Ta2S (Pbcm): calculated and measured properties

Volume. Measurements give 17.35 Å³/atom (diffraction). Calculations give 17.58 Å³/atom with DFT-r2SCAN and 16.77 Å³/atom with DFT (LDA).